Relaxed structures from a DFT study of Nb on B's site in BN (F-43m)

They can include metastable forms and reference structures, such as a clean host or a free molecule. Learned potentials proposed many of the starting structures, and made any amorphous part.

A periodic cell (B139N140Nb, charge +2), relaxed in r2SCAN:
280
Lattice="0 -10.829 -7.2194 10.829 7.2194 0 7.2194 0 10.829" pbc="T T T"
N 2.746 -8.085 -6.314
N 1.069 -9.76 -6.151
N 9.758 -4.678 -6.151
B 3.636 -9.016 -5.404
B 1.816 -7.193 -5.407
B 5.415 -7.219 -5.413
B 7.194 -5.422 -5.405
B 8.946 -3.606 -5.339
B 10.827 -1.727 -5.338
N 2.744 -9.923 -4.474
N 0.906 -8.083 -4.475
N 4.519 -8.119 -4.506
N 2.713 -6.31 -4.509
N 6.311 -6.319 -4.507
N 4.515 -4.509 -4.513
N 8.084 -4.514 -4.475
N 6.313 -2.703 -4.51
N 9.924 -2.704 -4.506
B 1.813 -9.013 -3.583
B 3.614 -7.215 -3.606
B 7.217 -7.222 -3.606
B 1.807 -5.414 -3.609
B 5.41 -5.412 -3.605
B 9.014 -5.422 -3.584
B 3.614 -3.612 -3.613
B 7.195 -3.604 -3.586
B 10.827 -3.608 -3.591
B 9.01 -1.79 -3.592
B 10.824 0.024 -3.585
N 2.71 -8.116 -2.7
N 6.32 -8.122 -2.705
N 4.513 -6.316 -2.706
N 8.119 -6.319 -2.701
N 2.712 -4.518 -2.709
N 6.309 -4.509 -2.699
N 9.924 -4.511 -2.705
N 4.518 -2.71 -2.709
N 8.116 -2.702 -2.701
N 11.729 -2.705 -2.707
N 6.314 -0.9 -2.706
N 9.922 -0.896 -2.701
N 8.117 0.902 -2.706
N 11.731 0.913 -2.697
B 3.61 -9.023 -1.804
B 5.417 -7.216 -1.809
B 3.614 -5.418 -1.803
B 7.218 -5.409 -1.803
B 10.831 -5.415 -1.801
B 1.814 -3.635 -1.812
B 5.416 -3.611 -1.799
B 9.021 -3.604 -1.798
B 12.631 -3.611 -1.805
B 3.635 -1.814 -1.812
B 7.215 -1.8 -1.797
B 10.824 -1.8 -1.799
B 5.418 0.002 -1.806
B 9.017 0.003 -1.798
B 12.633 0.005 -1.797
B 7.213 1.801 -1.807
B 10.825 1.804 -1.8
N 1.066 -1.067 -1.067
N 4.511 -8.117 -0.908
N 8.126 -8.119 -0.906
N 2.707 -6.315 -0.9
N 6.32 -6.309 -0.91
N 9.929 -6.315 -0.905
N 4.52 -4.52 -0.9
N 8.122 -4.508 -0.903
N 11.73 -4.511 -0.905
N 2.744 -2.744 -0.904
N 6.316 -2.707 -0.899
N 9.925 -2.704 -0.902
N 13.527 -2.707 -0.913
N 4.514 -0.904 -0.901
N 8.118 -0.9 -0.899
N 11.728 -0.899 -0.902
N 6.314 0.901 -0.902
N 9.923 0.904 -0.9
N 8.115 2.702 -0.904
N 11.731 2.707 -0.899
N 9.924 4.505 -0.903
B 5.408 -9.015 -0.025
B 3.607 -7.216 -0.002
B 7.225 -7.196 -0.023
B 5.42 -5.413 -0.001
B 9.029 -5.407 -0.004
B 12.63 -5.417 -0.006
B 3.633 -3.633 0.006
B 7.222 -3.607 0.003
B 10.828 -3.607 -0.002
B 14.416 -3.613 -0.024
B 1.88 -1.882 0.004
B 5.421 -1.808 0.005
B 9.023 -1.802 0.003
B 12.627 -1.803 -0.004
B 3.629 -0.002 0.002
B 7.218 -0.001 0.003
B 10.825 0 0.002
B 5.414 1.801 -0.002
B 9.018 1.799 0.001
B 12.635 1.801 0.005
B 7.194 3.586 -0.003
B 10.827 3.59 0.002
B 8.946 5.338 -0.002
Nb 10.83 7.219 0.003
N 6.316 -8.086 0.866
N 4.51 -6.311 0.9
N 8.127 -6.311 0.897
N 11.731 -6.316 0.897
N 2.71 -4.516 0.907
N 6.321 -4.513 0.903
N 9.929 -4.508 0.899
N 13.531 -4.513 0.896
N 4.518 -2.713 0.908
N 8.123 -2.706 0.904
N 11.731 -2.705 0.899
N 15.306 -2.703 0.864
N 2.714 -0.906 0.905
N 6.317 -0.904 0.906
N 9.925 -0.901 0.904
N 13.529 -0.897 0.898
N 4.513 0.9 0.905
N 8.119 0.901 0.904
N 11.729 0.904 0.904
N 6.306 2.697 0.904
N 9.923 2.704 0.905
N 8.083 4.475 0.907
N 11.731 4.505 0.906
B 7.224 -8.95 1.728
B 16.169 -3.612 1.728
B 5.408 -7.194 1.795
B 9.039 -7.201 1.79
B 7.225 -5.408 1.802
B 10.833 -5.408 1.797
B 5.422 -3.614 1.81
B 9.027 -3.607 1.803
B 12.628 -3.609 1.799
B 3.628 -1.82 1.82
B 7.222 -1.806 1.807
B 10.828 -1.803 1.804
B 14.413 -1.795 1.793
B 5.421 -0.005 1.81
B 9.023 -0.002 1.806
B 12.627 0.003 1.805
B 7.215 1.797 1.807
B 10.828 1.799 1.809
B 14.439 1.805 1.809
B 9.013 3.583 1.815
B 12.645 3.593 1.819
B 1.882 -0.002 1.882
B 10.83 5.338 1.882
N 6.154 -9.764 2.542
N 8.125 -8.115 2.704
N 6.319 -6.315 2.705
N 9.933 -6.311 2.702
N 4.514 -4.515 2.709
N 8.125 -4.512 2.706
N 11.733 -4.509 2.703
N 15.334 -4.513 2.705
N 6.321 -2.71 2.709
N 9.928 -2.706 2.706
N 13.534 -2.705 2.704
N 4.518 -0.908 2.713
N 8.123 -0.904 2.709
N 11.731 -0.901 2.707
N 15.306 -0.866 2.701
N 6.317 0.899 2.711
N 9.926 0.902 2.709
N 13.528 0.91 2.708
N 8.117 2.699 2.713
N 11.731 2.704 2.712
N 9.921 4.476 2.744
N 13.539 4.507 2.711
N 11.731 6.316 2.714
B 9.102 -8.948 3.607
B 7.221 -7.201 3.607
B 10.853 -7.195 3.605
B 5.414 -5.411 3.611
B 9.029 -5.408 3.604
B 12.633 -5.41 3.605
B 7.222 -3.611 3.608
B 10.83 -3.607 3.605
B 14.42 -3.607 3.608
B 5.421 -1.812 3.613
B 9.026 -1.806 3.608
B 12.628 -1.801 3.608
B 16.168 -1.729 3.611
B 3.634 -0.005 3.634
B 7.222 -0.004 3.61
B 10.829 0 3.609
B 14.417 0.022 3.612
B 5.422 1.803 3.615
B 9.024 1.797 3.613
B 12.632 1.804 3.613
B 10.831 3.587 3.633
B 14.444 3.603 3.615
B 12.646 5.401 3.626
N 8.124 -6.316 4.509
N 11.742 -6.306 4.511
N 6.318 -4.515 4.511
N 9.93 -4.512 4.508
N 13.535 -4.509 4.512
N 4.513 -2.712 4.512
N 8.124 -2.71 4.511
N 11.733 -2.706 4.509
N 15.334 -2.704 4.512
N 6.32 -0.906 4.514
N 9.928 -0.903 4.511
N 13.533 -0.898 4.511
N 17.145 -0.895 4.512
N 4.522 0.902 4.522
N 8.123 0.899 4.514
N 11.732 0.902 4.512
N 15.338 0.906 4.514
N 9.927 2.698 4.52
N 13.536 2.706 4.513
N 11.733 4.509 4.516
N 13.539 6.313 4.516
B 7.218 -5.415 5.411
B 10.834 -5.407 5.413
B 5.412 -3.615 5.411
B 9.027 -3.614 5.407
B 12.63 -3.604 5.415
B 7.221 -1.811 5.408
B 10.832 -1.805 5.407
B 14.422 -1.791 5.425
B 5.419 -0.004 5.414
B 9.028 -0.001 5.409
B 12.634 0.003 5.412
B 16.23 0.017 5.427
B 7.224 1.805 5.41
B 10.832 1.803 5.414
B 14.436 1.807 5.417
B 9.028 3.609 5.415
B 12.637 3.606 5.417
B 14.44 5.406 5.414
N 8.123 -4.522 6.307
N 6.316 -2.714 6.312
N 9.932 -2.712 6.309
N 8.124 -0.906 6.314
N 11.739 -0.902 6.308
N 15.336 -0.899 6.32
N 6.32 0.902 6.316
N 9.931 0.902 6.314
N 13.535 0.904 6.317
N 17.142 0.906 6.32
N 11.733 2.707 6.316
N 15.339 2.706 6.317
N 13.536 4.51 6.316
N 15.339 6.313 6.312
B 7.216 -3.634 7.196
B 9.035 -1.816 7.193
B 12.634 -1.801 7.219
B 7.222 -0.002 7.2
B 10.851 0.002 7.197
B 14.432 0.005 7.224
B 9.039 1.816 7.202
B 12.636 1.808 7.216
B 16.235 1.804 7.22
B 10.835 3.614 7.212
B 14.434 3.605 7.214
B 16.232 5.4 7.202
N 8.126 -2.745 8.086
N 6.316 -0.906 8.114
N 9.963 -0.908 8.086
N 8.125 0.902 8.114
N 11.735 0.904 8.118
N 9.931 2.71 8.117
N 13.536 2.707 8.119
N 17.142 2.703 8.12
N 15.338 4.509 8.118
B 7.217 -1.882 8.948
B 9.101 0.001 8.948
B 10.846 1.817 9.011
B 12.633 3.61 9.015
B 16.229 3.592 9.013
B 14.422 5.403 9.009
N 9.934 0.903 9.926
N 11.735 2.71 9.923
N 13.532 4.51 9.922

A periodic cell (B139N140Nb, atomic moments summing to 1.7 μB), relaxed in r2SCAN with forces of up to 0.16 eV/Å left:
280
Lattice="0 -10.829 -7.2194 10.829 7.2194 0 7.2194 0 10.829" pbc="T T T"
N 2.76 -8.072 -6.309
N 1.106 -9.723 -6.114
N 9.722 -4.716 -6.112
B 3.634 -9.013 -5.399
B 1.821 -7.195 -5.404
B 5.416 -7.221 -5.409
B 7.197 -5.426 -5.4
B 8.965 -3.646 -5.356
B 10.867 -1.744 -5.357
N 2.757 -9.918 -4.459
N 0.911 -8.068 -4.462
N 4.523 -8.117 -4.5
N 2.719 -6.306 -4.508
N 6.309 -6.323 -4.501
N 4.52 -4.51 -4.514
N 8.072 -4.52 -4.46
N 6.319 -2.705 -4.514
N 9.93 -2.71 -4.509
B 1.816 -9.008 -3.585
B 3.615 -7.213 -3.604
B 7.216 -7.226 -3.6
B 1.81 -5.412 -3.611
B 5.413 -5.413 -3.605
B 9.01 -5.428 -3.583
B 3.619 -3.613 -3.616
B 7.199 -3.61 -3.589
B 10.826 -3.608 -3.606
B 9.023 -1.802 -3.608
B 10.831 0.025 -3.588
N 2.712 -8.11 -2.697
N 6.319 -8.124 -2.7
N 4.514 -6.315 -2.705
N 8.115 -6.325 -2.693
N 2.718 -4.519 -2.714
N 6.309 -4.511 -2.696
N 9.923 -4.514 -2.702
N 4.526 -2.714 -2.715
N 8.119 -2.704 -2.703
N 11.729 -2.702 -2.706
N 6.319 -0.902 -2.709
N 9.924 -0.896 -2.703
N 8.12 0.902 -2.709
N 11.732 0.919 -2.695
B 3.608 -9.019 -1.803
B 5.415 -7.214 -1.807
B 3.615 -5.416 -1.804
B 7.216 -5.411 -1.802
B 10.828 -5.416 -1.802
B 1.819 -3.631 -1.817
B 5.418 -3.613 -1.802
B 9.023 -3.607 -1.802
B 12.627 -3.608 -1.809
B 3.636 -1.819 -1.818
B 7.22 -1.803 -1.803
B 10.825 -1.8 -1.805
B 5.418 -0.001 -1.806
B 9.021 0.003 -1.803
B 12.633 0.011 -1.799
B 7.218 1.802 -1.806
B 10.827 1.812 -1.8
N 1.105 -1.104 -1.104
N 4.506 -8.111 -0.91
N 8.124 -8.123 -0.901
N 2.705 -6.309 -0.901
N 6.318 -6.305 -0.911
N 9.927 -6.319 -0.9
N 4.523 -4.52 -0.902
N 8.122 -4.51 -0.901
N 11.729 -4.512 -0.903
N 2.758 -2.756 -0.91
N 6.318 -2.707 -0.9
N 9.925 -2.704 -0.902
N 13.521 -2.703 -0.916
N 4.517 -0.906 -0.904
N 8.12 -0.901 -0.9
N 11.726 -0.896 -0.904
N 6.316 0.899 -0.902
N 9.923 0.905 -0.9
N 8.117 2.702 -0.903
N 11.732 2.709 -0.901
N 9.929 4.508 -0.897
B 5.402 -9.01 -0.022
B 3.603 -7.21 -0.003
B 7.219 -7.198 -0.02
B 5.418 -5.411 -0.004
B 9.027 -5.412 0
B 12.632 -5.416 -0.002
B 3.63 -3.629 -0.001
B 7.221 -3.608 0.001
B 10.828 -3.607 -0.002
B 14.415 -3.606 -0.023
B 1.862 -1.863 -0.036
B 5.417 -1.806 0.002
B 9.023 -1.803 0.001
B 12.624 -1.799 -0.007
B 3.614 -0.002 0.002
B 7.218 -0.001 0.002
B 10.824 0.005 0
B 5.411 1.799 0.002
B 9.019 1.803 0.002
B 12.631 1.81 0.002
B 7.197 3.586 0.003
B 10.827 3.608 0.003
B 8.965 5.355 0.038
N 6.31 -8.07 0.853
N 4.504 -6.303 0.896
N 8.125 -6.312 0.899
N 11.731 -6.318 0.9
N 2.705 -4.51 0.905
N 6.319 -4.511 0.902
N 9.929 -4.51 0.9
N 13.531 -4.512 0.897
N 4.517 -2.71 0.905
N 8.123 -2.706 0.903
N 11.729 -2.704 0.899
N 15.289 -2.697 0.85
N 2.711 -0.899 0.9
N 6.317 -0.904 0.905
N 9.925 -0.9 0.903
N 13.522 -0.891 0.893
N 4.514 0.9 0.907
N 8.119 0.9 0.905
N 11.725 0.908 0.902
N 6.304 2.692 0.906
N 9.92 2.704 0.907
N 8.07 4.46 0.913
N 11.724 4.51 0.901
B 7.183 -8.966 1.746
B 16.185 -3.571 1.745
B 5.401 -7.193 1.791
B 9.028 -7.217 1.803
B 7.222 -5.412 1.803
B 10.832 -5.413 1.801
B 5.417 -3.61 1.807
B 9.026 -3.609 1.803
B 12.633 -3.608 1.8
B 3.612 -1.806 1.808
B 7.22 -1.806 1.807
B 10.828 -1.803 1.803
B 14.413 -1.788 1.788
B 5.415 -0.004 1.81
B 9.022 -0.001 1.807
B 12.625 0.009 1.802
B 7.213 1.795 1.81
B 10.824 1.806 1.808
B 14.432 1.813 1.805
B 9.008 3.583 1.821
B 12.63 3.61 1.808
B 1.863 0.038 1.865
B 10.789 5.356 1.866
N 6.114 -9.723 2.503
N 8.119 -8.118 2.71
N 6.315 -6.312 2.703
N 9.933 -6.312 2.704
N 4.51 -4.51 2.707
N 8.125 -4.512 2.705
N 11.735 -4.51 2.703
N 15.337 -4.507 2.71
N 6.319 -2.709 2.709
N 9.929 -2.707 2.705
N 13.533 -2.702 2.701
N 4.516 -0.906 2.714
N 8.122 -0.905 2.709
N 11.73 -0.9 2.705
N 15.29 -0.849 2.696
N 6.316 0.897 2.714
N 9.924 0.901 2.71
N 13.521 0.918 2.706
N 8.113 2.692 2.719
N 11.727 2.707 2.712
N 13.533 4.513 2.708
N 11.725 6.322 2.713
N 9.915 4.461 2.761
B 9.085 -8.966 3.647
B 7.221 -7.215 3.607
B 10.854 -7.198 3.611
B 5.413 -5.412 3.608
B 9.029 -5.414 3.605
B 12.64 -5.41 3.608
B 7.221 -3.612 3.608
B 10.834 -3.609 3.605
B 14.437 -3.607 3.607
Nb 18.044 -3.604 3.611
B 5.416 -1.808 3.612
B 9.027 -1.807 3.609
B 12.635 -1.801 3.605
B 16.185 -1.744 3.569
B 3.631 0.002 3.634
B 7.22 -0.005 3.614
B 10.829 0 3.609
B 14.416 0.024 3.604
B 5.421 1.803 3.62
B 9.022 1.795 3.619
B 12.628 1.81 3.61
B 10.823 3.588 3.634
B 14.437 3.611 3.61
B 12.632 5.413 3.613
N 8.127 -6.315 4.509
N 11.748 -6.304 4.513
N 6.317 -4.513 4.509
N 9.933 -4.513 4.506
N 13.538 -4.511 4.512
N 4.511 -2.709 4.512
N 8.125 -2.711 4.51
N 11.737 -2.707 4.506
N 15.339 -2.709 4.505
N 6.319 -0.906 4.515
N 9.93 -0.905 4.51
N 13.536 -0.897 4.507
N 17.15 -0.896 4.505
N 4.524 0.903 4.528
N 8.122 0.896 4.517
N 11.731 0.902 4.512
N 15.338 0.909 4.511
N 9.925 2.692 4.527
N 13.534 2.71 4.513
N 11.73 4.509 4.519
N 13.537 6.315 4.517
B 7.221 -5.418 5.408
B 10.839 -5.408 5.413
B 5.413 -3.611 5.412
B 9.03 -3.616 5.405
B 12.639 -3.607 5.412
B 7.222 -1.81 5.413
B 10.838 -1.807 5.405
B 14.439 -1.802 5.411
B 5.419 -0.001 5.421
B 9.028 -0.005 5.415
B 12.639 0 5.408
B 16.242 0.004 5.413
B 7.222 1.802 5.419
B 10.83 1.799 5.419
B 14.438 1.808 5.414
B 9.025 3.603 5.423
B 12.634 3.609 5.418
B 14.438 5.411 5.415
N 8.125 -4.525 6.302
N 6.316 -2.712 6.311
N 9.938 -2.716 6.302
N 8.126 -0.908 6.314
N 11.747 -0.904 6.302
N 15.343 -0.902 6.313
N 6.318 0.903 6.319
N 9.932 0.898 6.316
N 13.539 0.903 6.315
N 17.144 0.907 6.317
N 11.732 2.705 6.319
N 15.339 2.709 6.317
N 13.536 4.511 6.319
N 15.338 6.315 6.314
B 7.223 -3.632 7.196
B 9.04 -1.821 7.194
B 12.642 -1.804 7.213
B 7.222 -0.002 7.217
B 10.853 -0.006 7.198
B 14.44 0.001 7.217
B 9.027 1.802 7.22
B 12.637 1.805 7.218
B 16.24 1.806 7.218
B 10.83 3.608 7.22
B 14.439 3.61 7.22
B 16.243 5.412 7.217
N 8.132 -2.759 8.071
N 6.321 -0.899 8.117
N 9.98 -0.914 8.072
N 8.12 0.896 8.119
N 11.738 0.901 8.118
N 9.928 2.704 8.123
N 13.538 2.707 8.12
N 17.143 2.705 8.119
N 15.342 4.513 8.123
B 7.258 -1.863 8.966
B 9.084 -0.04 8.966
B 10.834 1.804 9.023
B 12.635 3.609 9.021
B 16.241 3.607 9.024
B 14.437 5.414 9.022
N 9.933 0.896 9.931
N 11.736 2.708 9.925
N 13.534 4.51 9.924

A periodic cell (B139N140Nb, charge +1, atomic moments summing to 0.9 μB), relaxed in r2SCAN:
280
Lattice="0 -10.829 -7.2194 10.829 7.2194 0 7.2194 0 10.829" pbc="T T T"
N 2.747 -8.085 -6.311
N 1.078 -9.751 -6.114
N 9.75 -4.686 -6.115
B 3.634 -9.016 -5.4
B 1.816 -7.195 -5.404
B 5.415 -7.22 -5.412
B 7.196 -5.422 -5.402
B 8.955 -3.628 -5.342
B 10.848 -1.735 -5.341
N 2.752 -9.921 -4.462
N 0.908 -8.074 -4.464
N 4.52 -8.118 -4.504
N 2.716 -6.309 -4.509
N 6.31 -6.32 -4.505
N 4.517 -4.51 -4.515
N 8.076 -4.516 -4.463
N 6.316 -2.704 -4.513
N 9.924 -2.705 -4.501
B 1.815 -9.01 -3.581
B 3.614 -7.214 -3.605
B 7.217 -7.223 -3.603
B 1.808 -5.413 -3.611
B 5.411 -5.412 -3.606
B 9.012 -5.426 -3.58
B 3.616 -3.612 -3.616
B 7.196 -3.607 -3.586
B 10.826 -3.608 -3.594
B 9.015 -1.795 -3.597
B 10.827 0.026 -3.585
N 2.711 -8.112 -2.698
N 6.319 -8.122 -2.704
N 4.513 -6.314 -2.707
N 8.117 -6.322 -2.696
N 2.715 -4.517 -2.712
N 6.307 -4.509 -2.697
N 9.923 -4.513 -2.701
N 4.521 -2.711 -2.714
N 8.116 -2.703 -2.7
N 11.728 -2.703 -2.704
N 6.316 -0.901 -2.708
N 9.922 -0.895 -2.7
N 8.118 0.903 -2.707
N 11.731 0.917 -2.695
B 3.609 -9.02 -1.804
B 5.415 -7.214 -1.809
B 3.613 -5.416 -1.804
B 7.216 -5.409 -1.803
B 10.83 -5.416 -1.8
B 1.815 -3.632 -1.817
B 5.415 -3.611 -1.801
B 9.021 -3.606 -1.799
B 12.629 -3.61 -1.807
B 3.634 -1.815 -1.818
B 7.216 -1.801 -1.799
B 10.824 -1.799 -1.8
B 5.417 0.001 -1.807
B 9.018 0.004 -1.8
B 12.632 0.009 -1.798
B 7.216 1.803 -1.806
B 10.826 1.809 -1.8
N 1.078 -1.078 -1.106
N 4.508 -8.113 -0.911
N 8.125 -8.121 -0.906
N 2.706 -6.311 -0.901
N 6.318 -6.306 -0.912
N 9.927 -6.318 -0.902
N 4.519 -4.518 -0.901
N 8.121 -4.509 -0.902
N 11.73 -4.512 -0.904
N 2.745 -2.744 -0.909
N 6.316 -2.706 -0.899
N 9.925 -2.704 -0.901
N 13.523 -2.705 -0.915
N 4.514 -0.905 -0.903
N 8.119 -0.9 -0.899
N 11.727 -0.897 -0.903
N 6.315 0.901 -0.902
N 9.923 0.906 -0.9
N 8.117 2.704 -0.903
N 11.731 2.71 -0.901
N 9.929 4.51 -0.901
B 5.404 -9.011 -0.028
B 3.605 -7.212 -0.004
B 7.221 -7.197 -0.025
B 5.418 -5.411 -0.004
B 9.027 -5.41 -0.002
B 12.632 -5.417 -0.003
B 3.628 -3.628 0.002
B 7.221 -3.607 0.002
B 10.828 -3.608 -0.002
B 14.415 -3.61 -0.027
B 1.863 -1.864 -0.019
B 5.417 -1.806 0.003
B 9.022 -1.802 0.002
B 12.626 -1.801 -0.006
Nb 0 0 -0.001
B 3.619 -0.002 0.001
B 7.217 -0.001 0.002
B 10.825 0.003 0.001
B 5.413 1.801 0
B 9.019 1.802 0.002
B 12.633 1.806 0.003
B 7.199 3.589 0
B 10.827 3.602 0.002
B 8.964 5.356 0.019
N 6.312 -8.076 0.853
N 4.507 -6.307 0.897
N 8.125 -6.313 0.897
N 11.731 -6.318 0.899
N 2.707 -4.511 0.905
N 6.319 -4.512 0.902
N 9.928 -4.51 0.9
N 13.532 -4.513 0.896
N 4.515 -2.71 0.906
N 8.122 -2.706 0.903
N 11.73 -2.705 0.899
N 15.296 -2.701 0.851
N 2.708 -0.9 0.902
N 6.316 -0.904 0.905
N 9.925 -0.9 0.903
N 13.526 -0.894 0.894
N 4.513 0.9 0.906
N 8.119 0.902 0.905
N 11.727 0.906 0.902
N 6.307 2.697 0.905
N 9.922 2.706 0.906
N 8.083 4.475 0.91
N 11.725 4.512 0.903
B 7.201 -8.957 1.729
B 16.175 -3.59 1.728
B 5.406 -7.195 1.79
B 9.032 -7.212 1.796
B 7.223 -5.411 1.801
B 10.832 -5.412 1.799
B 5.418 -3.612 1.807
B 9.026 -3.608 1.803
B 12.631 -3.609 1.798
B 3.617 -1.812 1.813
B 7.221 -1.806 1.806
B 10.828 -1.803 1.802
B 14.414 -1.794 1.788
B 5.417 -0.005 1.809
B 9.023 -0.001 1.806
B 12.627 0.006 1.802
B 7.214 1.797 1.808
B 10.827 1.803 1.808
B 14.435 1.809 1.806
B 9.012 3.585 1.819
B 12.637 3.603 1.813
B 1.873 0.02 1.88
B 10.807 5.347 1.88
N 6.142 -9.752 2.502
N 8.119 -8.121 2.705
N 6.317 -6.315 2.702
N 9.932 -6.314 2.702
N 4.512 -4.513 2.707
N 8.124 -4.513 2.705
N 11.734 -4.51 2.703
N 15.339 -4.508 2.706
N 6.319 -2.71 2.708
N 9.928 -2.707 2.704
N 13.535 -2.705 2.701
N 4.516 -0.907 2.713
N 8.122 -0.904 2.708
N 11.731 -0.9 2.704
N 15.305 -0.864 2.696
N 6.316 0.898 2.711
N 9.926 0.901 2.708
N 13.527 0.912 2.705
N 8.115 2.697 2.715
N 11.729 2.706 2.712
N 13.536 4.51 2.709
N 11.73 6.317 2.72
N 9.918 4.467 2.757
B 9.084 -8.966 3.628
B 7.221 -7.211 3.606
B 10.851 -7.2 3.608
B 5.414 -5.413 3.608
B 9.029 -5.413 3.604
B 12.637 -5.411 3.606
B 7.222 -3.612 3.607
B 10.832 -3.609 3.603
B 14.43 -3.607 3.606
B 5.418 -1.811 3.611
B 9.026 -1.807 3.607
B 12.633 -1.802 3.605
B 16.185 -1.745 3.587
B 3.633 -0.002 3.636
B 7.221 -0.005 3.611
B 10.83 0 3.608
B 14.42 0.02 3.605
B 5.421 1.804 3.616
B 9.024 1.797 3.615
B 12.631 1.807 3.61
B 10.827 3.586 3.635
B 14.44 3.606 3.612
B 12.639 5.406 3.622
N 8.125 -6.318 4.508
N 11.743 -6.307 4.511
N 6.317 -4.516 4.508
N 9.931 -4.514 4.506
N 13.537 -4.51 4.511
N 4.512 -2.712 4.51
N 8.124 -2.711 4.508
N 11.736 -2.707 4.505
N 15.34 -2.71 4.508
N 6.32 -0.907 4.513
N 9.929 -0.904 4.508
N 13.537 -0.899 4.507
N 17.15 -0.9 4.508
N 4.524 0.902 4.525
N 8.122 0.898 4.514
N 11.733 0.902 4.51
N 15.339 0.905 4.511
N 9.927 2.694 4.524
N 13.536 2.706 4.512
N 11.732 4.507 4.519
N 13.538 6.313 4.518
B 7.219 -5.418 5.408
B 10.836 -5.409 5.412
B 5.413 -3.614 5.409
B 9.028 -3.616 5.403
B 12.635 -3.606 5.412
B 7.221 -1.812 5.408
B 10.836 -1.806 5.404
B 14.433 -1.797 5.417
B 5.419 -0.003 5.415
B 9.029 -0.003 5.409
B 12.638 0.001 5.408
B 16.237 0.008 5.419
B 7.223 1.804 5.412
B 10.832 1.8 5.415
B 14.438 1.806 5.415
B 9.026 3.605 5.418
B 12.636 3.606 5.417
B 14.439 5.408 5.414
N 8.124 -4.525 6.302
N 6.316 -2.715 6.308
N 9.936 -2.715 6.302
N 8.126 -0.908 6.309
N 11.745 -0.903 6.302
N 15.339 -0.901 6.317
N 6.319 0.902 6.314
N 9.933 0.899 6.312
N 13.537 0.903 6.315
N 17.143 0.906 6.318
N 11.732 2.705 6.317
N 15.34 2.707 6.315
N 13.536 4.509 6.317
N 15.339 6.313 6.311
B 7.22 -3.635 7.192
B 9.038 -1.82 7.188
B 12.638 -1.803 7.214
B 7.222 -0.003 7.203
B 10.854 -0.003 7.193
B 14.436 0.003 7.22
B 9.033 1.808 7.207
B 12.637 1.806 7.217
B 16.238 1.805 7.219
B 10.832 3.61 7.216
B 14.437 3.607 7.216
B 16.238 5.405 7.206
N 8.129 -2.754 8.071
N 6.317 -0.905 8.108
N 9.974 -0.911 8.072
N 8.124 0.9 8.109
N 11.736 0.902 8.117
N 9.929 2.706 8.119
N 13.537 2.707 8.119
N 17.143 2.705 8.118
N 15.34 4.51 8.119
B 7.24 -1.874 8.949
B 9.094 -0.022 8.949
B 10.838 1.809 9.016
B 12.634 3.609 9.018
B 16.236 3.602 9.018
B 14.431 5.409 9.015
N 9.93 0.896 9.928
N 11.734 2.708 9.924
N 13.534 4.511 9.923

A periodic cell (B63N64Nb, charge +2), relaxed in HSE06 with forces of up to 0.15 eV/Å left:
128
Lattice="-7.2194 0 7.2194 0 7.2194 7.2194 -7.2194 7.2194 0" pbc="T T T"
B -1.871 1.869 0.002
B -3.61 3.609 0.006
B -5.35 5.348 0.003
Nb -7.219 7.22 0.039
B -3.621 1.812 1.813
B -5.407 3.599 1.813
B -1.814 3.619 1.813
B -3.6 5.405 1.813
N -2.709 2.707 2.705
N -4.511 4.51 2.706
N -6.32 6.318 2.706
N -8.12 8.119 2.706
B -3.612 0.005 3.611
B -5.407 1.812 3.598
B -1.814 1.813 3.619
B -7.214 3.607 3.611
B -3.61 3.609 3.609
B -0.006 3.611 3.611
B -9.028 5.41 3.628
B -5.406 5.404 3.619
B -1.814 5.405 3.598
B -7.22 7.218 3.625
B -3.608 7.213 3.611
B -5.411 9.027 3.628
N -4.511 2.708 4.507
N -6.315 4.512 4.51
N -2.71 4.509 4.507
N -8.122 6.316 4.512
N -4.514 6.313 4.51
N -9.926 8.124 4.51
N -6.318 8.121 4.512
N -8.125 9.925 4.51
B -5.351 0.006 5.346
B -7.214 1.867 5.346
B -0.006 5.35 5.346
B -1.869 7.212 5.346
B -3.599 1.813 5.405
B -9.026 3.623 5.412
B -5.406 3.619 5.405
B -1.814 3.599 5.405
B -10.815 5.412 5.412
B -7.217 5.417 5.417
B -3.621 5.404 5.405
B -9.022 7.222 5.417
B -5.418 7.215 5.417
B -7.223 9.02 5.417
B -3.625 9.024 5.412
B -5.414 10.813 5.412
N -6.316 2.711 6.314
N -8.122 4.513 6.315
N -4.514 4.512 6.311
N -9.925 6.317 6.315
N -6.318 6.316 6.315
N -2.714 6.314 6.313
N -11.726 8.123 6.314
N -8.122 8.121 6.315
N -4.515 8.12 6.315
N -9.926 9.925 6.311
N -6.318 9.924 6.315
N -8.124 11.725 6.314
B -5.343 1.875 7.215
B -7.218 3.625 7.218
B -3.61 3.609 7.213
B -1.878 5.342 7.214
B -9.021 5.417 7.222
B -5.418 5.416 7.216
B -10.813 7.22 7.218
B -7.22 7.218 7.219
B -3.627 7.216 7.218
B -9.022 9.021 7.216
B -5.418 9.02 7.221
B -7.222 10.812 7.218
N -8.121 2.71 8.119
N -9.927 4.512 8.121
N -6.317 4.513 8.119
N -11.728 6.317 8.119
N -8.122 6.316 8.119
N -4.515 6.316 8.119
N -9.925 8.121 8.119
N -6.318 8.121 8.119
N -2.712 8.119 8.119
N -8.123 9.924 8.119
N -4.513 9.925 8.121
N -11.703 9.954 8.122
N -9.956 11.702 8.123
N -6.319 11.727 8.119
N -13.361 8.294 8.281
N -8.299 13.361 8.282
B -5.411 3.627 9.027
B -7.222 5.417 9.021
B -3.629 5.41 9.028
B -9.022 7.216 9.021
B -5.418 7.221 9.021
B -10.811 9.027 9.028
B -7.217 9.02 9.021
B -9.029 10.81 9.027
B -7.219 1.878 9.094
B -12.56 7.218 9.094
B -1.88 7.218 9.094
B -7.22 12.559 9.094
N -8.125 4.511 9.923
N -9.927 6.313 9.923
N -6.318 6.316 9.922
N -8.122 8.121 9.922
N -4.513 8.123 9.923
N -9.926 9.925 9.926
N -6.315 9.925 9.923
N -11.733 11.731 9.926
N -11.703 8.123 9.953
N -13.535 9.954 9.953
N -8.125 11.702 9.953
N -9.956 13.533 9.953
B -5.413 5.412 10.814
B -7.22 7.218 10.812
B -9.026 9.025 10.814
B -10.83 10.828 10.83
N -8.125 6.313 11.72
N -9.95 8.121 11.706
N -6.315 8.123 11.72
N -11.732 9.926 11.732
N -8.123 9.949 11.706
N -13.537 11.708 11.706
N -9.927 11.73 11.732
N -11.709 13.535 11.706
N -8.267 8.263 13.374
N -13.392 13.393 13.375
N -9.949 9.948 13.534
N -11.71 11.709 13.534
